Simulation summary

* tetragonal Ta₇Ru (space group I4/mmm, #139): PET-OMat-S (machine-learned potential) lowest zone-center optical phonon frequency (negative if imaginary) 103.3 cm⁻¹
* orthorhombic BNH₅Br (space group Cmc2₁, #36): r2SCAN+rVV10 theoretical min. direct gap 5.806 eV
* monoclinic In₄SiS₄ (space group Cc, #9): mBEEF (remark: doubtful: it includes the strain energy of another functional's geometry) formation energy -0.44 eV per atom
* cubic Pd₃Cd (space group Pm3̄m, #221): DFT-PBEsol c44 70.47 GPa, ν_VRH 0.382, polycrystalline longitudinal elastic wave velocity v_l 4.424 km s⁻¹, speed of sound (shear waves, polycrystal) 1.936 km s⁻¹, elastic-constant Debye temperature T_D 261.1 K
* omega-Ti: EAM (force field) c44 15.06 GPa, ν_VRH 0.363, polycrystalline longitudinal elastic wave velocity v_l 5.843 km s⁻¹, speed of sound (shear waves, polycrystal) 2.712 km s⁻¹, elastic-constant Debye temperature T_D 346.3 K [experiment: C44 70.5 GPa (300 K, measured polycrystal stiffness); Ti (P63/mmc): Poisson's ratio 0.321 (293 K), transverse speed of sound 3182 m/s (293 K); Ti (hcp, P63/mmc): Debye temperature 420 K (determined near 4 K); Ti (phase not stated): longitudinal speed of sound 6070 m/s (polycrystal, 293 K, isotropic, unbounded solid)]
* tetragonal Pt₅NiAg₄ (space group P4/mmm, #123): AM05 total magnetic moment per atom 0.11 μ_B/atom
* orthorhombic Rb₂TaNbO₆ (space group Imm2, #44): DFT-r2SCAN electron band mass 0.56 m_e
* tetragonal CdSc₂CSn (space group P4/mmm, #123): WC DOS within ~0.2 eV of E_F 0.274 states/eV per atom